Calculated properties

Al1 Cu1 (space group No. 62) (using the AuAl cell parameters) was studied in DFT (LDA), where its density of states within about 0.2 eV of the Fermi level equals 0.313 states/eV per atom.

Ni2SiO4 (space group Fd-3m) (+3% biaxial strain in the (111) plane) was studied in DFT-PBEsol, where its lowest optical phonon at the zone centre (negative if imaginary) equals 149.1 cm⁻¹.

Within DFT-r2SCAN, Ba3V2O8 (space group R-3m) is found to have a volume of 15.9 Å³/atom. Experiment gives Ba3V2O8 (R-3m) a volume of 15.79 Å³/atom (diffraction).

Within DFT-HSE06, BaSrNb2O6 (space group Fm-3m) (at 10 GPa) is found to have a calculated band gap of 0.00 eV.

wurtzite AlN (under +3.38% shear between [0001] and [11-20]) was studied in DFT-HSE06, where its calculated smallest direct gap equals 5.561 eV. In experiments on unstrained AlN (P63mc), the band gap is 6.02 eV.

Within SevenNet-0 (machine-learned potential), Co2 Cr1 In1 (space group No. 139) is found to have a volume of 13.3 Å³/atom.

Within r²SCAN+D3(BJ), Au1 Cl1 Cs2 (space group No. 63) (remark: doubtful: it includes the strain energy of another functional's geometry) is found to have a formation energy of -1.31 eV/atom.

Ba1 O8 Pb1 W2 (space group No. 119) was studied in PET-OMAD-S (machine-learned potential), where its volume equals 18.2 Å³/atom.